First-principles data

the platinum copper oxide PtCuO2 [R-3m, no. 166] was studied in TM, where its theoretical E_g equals 0.0 eV.
Within r2SCAN+rVV10, SbCl3 [P-31m, no. 162] is found to have a theoretical E_g of 2.7 eV.
CO2 [P42/mnm, no. 136] (at 4 GPa) was studied in HSE, where its theoretical E_g equals 8.5 eV.
Ga2Al2BAs5 [R3m] (-1.2% uniaxial strain along [0001]) was studied in HSE, where its theoretical E_g equals 0.9 eV.
Mg2ZrTaN4 [Imma] (Imma order with 62% unlike pairs) was studied in HSE, where its theoretical E_g equals 0.0 eV.
Within r2SCAN-L, Ti2Co [I4/mmm] (+1.2% uniaxial strain along [110]) is found to have a theoretical E_g of 0.0 eV. As measured, unstrained Ti2Co (Fd-3m) has a band gap of 0 eV (a metal, no gap).
Within HSE, the silver zinc gallium sulfide Ag2ZnGa2S5 [Cm, no. 8] is found to have a theoretical E_g of 1.7 eV.
Ti9Hg3CN2 [P-3m1, no. 164] (on the lattice of Ti9Zn3CN2) was studied in HISS, where its theoretical E_g equals 0.0 eV.
BeHg3S2Se2 [R3m, no. 160] (on the lattice of BeCd3S2Se2) was studied in r²SCAN (remark: doubtful: the gap is so narrow that the bands may be crossed or inverted), where its theoretical E_g equals 0.0 eV.
intermetallic CoPd3In2 [Cm, no. 8] was studied in r²SCAN, where its theoretical E_g equals 0.0 eV.
Within HSE, Ga4N2PAs [P3m1] (P3m1 order with 20% unlike pairs) is found to have a theoretical E_g of 0.0 eV.
Within HSE, Tl4CdHgSi2Te8 [P-42m] is found to have a theoretical E_g of 1.2 eV.
Within HSE, Cd4MgS5 [I-4m2] is found to have a theoretical E_g of 2.5 eV.
intermetallic Y2NiZn3 [Pmm2, no. 25] was studied in optB86b-vdW+U+SOC, where its theoretical E_g equals 0.0 eV.
Within HSE06@PBE, a 2D sheet of hafnium tin sulfide HfSn2S6 is found to have a theoretical E_g of 1.9 eV.
Within r²SCAN, the magnesium palladium boride Mg2Pd6B [Fm-3m, no. 225] (+3% uniaxial strain along [110]) is found to have a theoretical E_g of 0.0 eV.
Within HISS, the potassium lithium hafnium selenide K2Li2HfSe4 [C2/m, no. 12] is found to have a theoretical E_g of 2.3 eV.
intermetallic Sc4ZrAg [P4/mmm, no. 123] (+2.4% biaxial strain in the (001) plane) was studied in GGA-PBEsol, where its theoretical E_g equals 0.0 eV.
SrPbGe2O6 [Fm-3m, no. 225] (+1.5% uniaxial strain along [111], other dimensions held) was studied in GGA-PBEsol, where its theoretical E_g equals 0.0 eV.
Zr2GeC MAX phase (+2.25% biaxial strain in the (0001) plane, other dimensions held) was studied in HSE, where its theoretical E_g equals 0.0 eV.
Within HSE, B2 FeAl (+1.5% shear strain between [001] and [110]) is found to have a theoretical E_g of 0.0 eV. In experiments on unstrained FeAl (Pm-3m), the band gap is 0 eV (metallic, no gap).
Within r²SCAN, intermetallic Re3Pt [Pm-3m, no. 221] is found to have a theoretical E_g of 0.0 eV.
In7GaSe5S3 [P3m1] (at 1.5 GPa) was studied in r2SCANh, where its theoretical E_g equals 1.3 eV.
Within HSE, intermetallic ZrTi2MoZn2 [Cmmm, no. 65] (+3% uniaxial strain along [001], other dimensions held) is found to have a theoretical E_g of 0.0 eV.